Simulation summary

PBEsol+DMFT predicts that orthorhombic Ti₂Sb₂TeSe (Imm2) has a maximum dynamically screened moment of a d shell in the paramagnetic state of 0.080 Bohr magnetons, a largest instantaneous d-electron local moment of 1.610 Bohr magnetons and a quasiparticle mass renormalisation of 1.122.
PET-OMat-S (machine-learned potential) predicts that orthorhombic Ti₂PtAl₃ (Cmmm) (+4.5% shear strain between [100] and [010]) has a strain energy of 9.101 meV atom⁻¹ and a stress in shear of 4.203 GPa.
LDA gives orthorhombic NiIr₂Cu₅ (Pmmm) a density of states N(E) averaged over approximately EF ± 0.2 eV of 0.981 states/eV per atom.
PBEsol gives tetragonal BaCdO₂ (P4/mmm) a softest optical mode frequency at q = 0 (negative if unstable) of -189.4 cm⁻¹.
PBEsol+DMFT predicts that trigonal Sc₃NiZn₂ (P3̄m1) has a maximum dynamically screened moment of a d shell in the paramagnetic state of 0.084 Bohr magnetons, a largest instantaneous d-electron local moment of 1.022 Bohr magnetons and a quasiparticle mass renormalisation of 1.068.
When C16H4Cl4N4 (P-1) at ambient pressure is measured, the volume is 12.89 Å³/atom (296 K, diffraction). HSE06+D3 gives triclinic C₁₆H₄Cl₄N₄ (P1̄) (at 6 GPa) a volume of 10.3 Å^3/atom.
r²SCAN predicts that rhombohedral V₆CSb (R3̄) has a formation enthalpy of -0.16 eV atom⁻¹.
rVV10 predicts that Mn2Rh3Ge (P-3m1) (at 3 GPa) has a volume of 14.1 Å^3/atom.
MACE-MPA-0 (machine-learned potential) predicts that tetragonal MnCu₄S₅ (I4̄) (+2% biaxial strain in the (001) plane) has a strain energy of 2.375 meV atom⁻¹ and an avg. in-plane stress (+ = tension) of 1.068 GPa.
r²SCAN gives Ti3Ru2Al (P4/mmm) (on the lattice of Ti3Cu2Al) a density of states N(E) averaged over approximately EF ± 0.2 eV of 0.804 states/eV per atom, an arithmetic mean of the Voigt and Reuss shear moduli of 62.44 GPa, an aggregate Young's modulus Y (VRH) of 167.9 GPa, a c11 of 373.0 GPa, a c12 of 31.14 GPa and a c13 of 156.5 GPa.
PET-MAD-S 1.6 (machine-learned potential) gives cubic BaSiH₆ (Fm3̄m) a c11 of 72.32 GPa, a c12 of 5.19 GPa and a c44 of -0.85 GPa.
PBEsol predicts that Ti2Ru2CoCuAl2 (P-4m2) has a theoretical bandgap of 0.00 eV.
PBEsol+D3(BJ) predicts that tetragonal Pu₂Rh₂In (P4/mbm) has a volume of 19.1 Å^3/atom.
BLYP predicts that tetragonal Ba₂FePbS₆ (P4/mmm) has a density of states N(E) averaged over approximately EF ± 0.2 eV of 0.781 states/eV per atom, a spin polarization near the Fermi level of -1.47 % and a highest spin magnetic moment among all atomic sites of 2.894 Bohr magnetons.
rMS-RPBEl predicts that hexagonal Pd₆Ge₂Si (P6̄2m) has a theoretical bandgap of 0.00 eV.
LDA gives monoclinic C₉H₃Cl₂NO₂S (C2/c) (at 4.5 GPa) a theoretical bandgap of 2.45 eV.